| Crystal | Symmetry | Case | Method | Result | lab value |
|---|---|---|---|---|---|
| Mg$_{2}$Pb$_{3}$S$_{5}$ | R$\bar{3}$m | -2% uniaxial strain along [1-100] | r2SCAN meta-GGA | lowest optical phonon at the zone centre (negative if imaginary) 36.52 cm⁻¹ | - |
| SrMgZn$_{4}$ | P6/mmm | - | PET-MAD-S 1.6 (machine-learned potential) | lowest optical phonon at the zone centre (negative if imaginary) 79.03 cm⁻¹ | - |
| rock-salt GaN | Fm-3m | +3% biaxial strain in the (110) plane | r2SCAN meta-GGA | volume 9.8 Å³/atom | unstrained GaN (P63mc): volume = 11.52 Å³/atom (diffraction) |
| SrB2HfO6 | R-3c | - | SevenNet-l3i5 (machine-learned potential) | volume 12.5 Å³/atom | - |